How well do first-principles methods describe CeTiGe (P4/nmm)?

Lattice constant c: calculated: DFT-PBEsol 7.734 Å | experiment: 7.908 Å (powder X-ray diffraction); 7.96 Å (powder X-ray diffraction)
Band gap: calculated: DFT-PBEsol 0.00 eV; DFT-PBE 0.00 eV; rMS-RPBEl 0.00 eV; MS-PBEl 0.00 eV; PBEsol+SOC 0.00 eV; DFT (r2SCAN) 0.00 eV; DFT (LDA) 0.00 eV | experiment: 0 eV (tetragonal, a metal, no gap)
Lattice constant a: calculated: DFT-PBEsol 3.999 Å | experiment: 4.128 Å (powder X-ray diffraction); 4.143 Å (powder X-ray diffraction)